Computed values

We ran PBE on Cu5MgO6 (space group Cm) and found that its formation energy per atom is -0.8 eV/atom.
When reidite (O4SiZr) (space group I4_1/a) is calculated with r2SCAN, the computed energy band gap is 4.8 eV. Experiment gives O4SiZr (I41/amd) a band gap of 7.1 eV (estimate from synchrotron-excited luminescence spectra).
When BiSbSeTe2 (space group Cm) (+2% biaxial strain in the (001) plane, other dimensions held) is calculated with PBE+D3(BJ), the energy relative to the unstrained structure is 5.980 meV/atom and the half-trace of the in-plane stress tensor (compression negative) is 1.454 GPa.
When GeMgN2 (space group P3m1) (at 6 GPa) is calculated with HSE06@PBE, the computed energy band gap is 1.7 eV. As measured, GeMgN2 (Pna21) has a band gap of 4.28 eV (film, optical transmittance).
We ran PBEsol on AgPd2Sn (space group F-43m) and found that its V/N is 16 Å³ per atom.
We ran PBE on NaCl-type ITl (+1% biaxial strain in the (001) plane) and found that its computed energy band gap is 2.3 eV. As measured, unstrained ITl (Cmcm) has a band gap of 2.8 eV.
We ran PBE on CHfNZr (space group Pm) (+2% uniaxial strain along [010]) and found that its density of states within about 0.4 eV of the Fermi energy is 0.237 states/eV per atom.
When PbV3 (space group P6_3/mmc) (-0.5% biaxial strain in the (0001) plane) is calculated with r2SCAN, the lattice strain perpendicular to the (0001) planes is 0.364 %.
When gray antimony (Sb) (-2% biaxial strain in the (0001) plane) is calculated with LDA, the energy relative to the unstrained structure is 7.387 meV/atom and the half-trace of the in-plane stress tensor (compression negative) is -1.730 GPa.
When CaBGeC (space group P4/nmm) is calculated with PBEsol, the theoretical density is 3.795 g/cm3, the average nearest-neighbour interatomic distance is 1.942 Å, the cell length a is 3.748 Å, the c-axis lattice parameter is 8.441 Å and the average first-shell bond length around the C site is 1.434 Å.
We ran PBEsol on FeNi3 (space group P2/m) and found that its density of states within about 0.2 eV of the Fermi energy is 1.106 states/eV per atom, its spin polarization around the Fermi energy is -69.53 % and its largest single-site spin moment (m_max) is 2.608 Bohr magnetons. In the lab, FeNi3 (Pm-3m) shows an ordered moment of 2.75 μB (for Fe, neutron diffraction).
We ran PBE on HfO6Pb2Sn (space group I4mm) and found that its harmonic mean of the directional hole effective masses is 0.686 m_e.
When SbTaSe4 (space group Cmmm) is calculated with PBE, the V/N is 28 Å³ per atom.
We ran PW91 on ClMn2P (space group P3m1) (spins alternating (0001) planes) and found that its net magnetization is 0.5 μ_B/atom.
We ran GFN1-xTB (tight binding) on As2Ga7N2P3 (space group Cm) and found that its lowest zone-center optical phonon frequency (negative if imaginary) is 56.85 cm-1.
We ran PBEsol on O3SrZr (space group P4mm) (at 3 GPa) and found that its computed direct band gap is 3.618 eV.
We ran PBE on W2Co3P (space group P63/mmc) and found that its cell length a is 4.750 Å and its c-axis lattice parameter is 7.300 Å.
When lonsdaleite (C) (space group P63/mmc) is calculated with PBE, the incompressibility is 435 GPa. Measurements on C (diamond, Fd-3m) find a bulk modulus of 443 GPa.
When half-Heusler FeNbSb is calculated with PBE+U (remark: without LO-TO splitting), the top zone-centre optical mode is 254 cm-1.
We ran r2SCAN on Ga3InSb4 (space group P-4m2) (Pmm2 order) and found that its computed energy band gap is 0.2 eV. In experiments on Ga0.75In0.25Sb (alloy, F-43m), the band gap is 0.5 eV (polycrystal, 300 K, electrical and optical).
We ran vdW-DF-cx on alpha-PbF2 (space group Pnma) (+3.6% biaxial strain in the (001) plane) and found that its me* is 0.84 m_e.
When CoFe7Ni5Pd (space group P4mm) (-1% biaxial strain in the (001) plane) is calculated with PBEsol, the lattice strain perpendicular to the (001) planes is 1.138 %.
We ran r2SCAN on Sr2HfTiO6 (space group I4/m) (on the lattice of Sr2HfZrO6) (remark: doubtful) and found that its harmonic mean of the directional hole effective masses is 1.786 m_e.
We ran PBE+D3(BJ) on Zn2SeTe (space group P3m1) and found that its computed energy band gap is 0.5 eV. Measurements on ZnSe0.5Te0.5 (alloy, F-43m) find a band gap of 2.12 eV.